Calculated properties

Experiment gives Pd (cubic, Fm-3m) a density of 12 g/cm³ (293 K). With PBEsol, we obtain for Pd in P6̄2m, #189 a crystallographic density Dx of 11.89 g/cm³, a decomposition energy ΔEd (compound minus competing phases) of 50 meV/atom and an electronic density of states at the Fermi level N(EF) of 2.33 per eV per atom.
With r²SCAN, we obtain for Al₂CaLi₂MgN₄ in P2₁, #4 an electronic contribution to the dielectric constant from r2SCAN of 4.68.
Calculations on the (110) surface of PbZrO4 in P2/c with r²SCAN yield a γ_surf of 1.16 J m⁻².
When O8V2Zn3 (Cmce) is measured, the band gap is 2.96 eV (powder, UV-vis absorption edge with integrating sphere). Calculations on O₈V₂Zn₃ in Cmce, #64 with GW (G0W0 from r2SCAN) yield a calculated band gap of 4.70 eV.
With HSE06, we obtain for Al₇N₆O₂Rb in I4̄m2, #119 (carriers: electrons) a minimum eigenvalue of the electron effective mass tensor at the HSE06 level of 0.38 m_e, a maximum eigenvalue of the electron effective mass tensor at the HSE06 level of 2.07 m_e, an assured electron density-of-states effective mass (HSE06) of 0.49 m_e, an n-type Fermi surface complexity factor Nv*K* from HSE06 of 1.7, an assured electron Fermi-surface complexity factor Nv*K* at the HSE06 level of 1.1 and a smallest HSE06 direct gap between the first and second conduction bands near the band edge of 0.08 eV.
Calculations on the (101̄0) facet of AlLuO₃ in P6₃cm, #185 with r²SCAN yield a γ_surf of 1.24 J m⁻².
Calculations on the (110) facet of Pt₇RuV₄ in Cmm2, #35 with LDA yield a γ_surf of 2.47 J m⁻².
Calculations on F₂GaO₈S₂Tl in P2₁/c, #14 with r2SCAN+rVV10 yield an electron band mass of 1.14 m_e.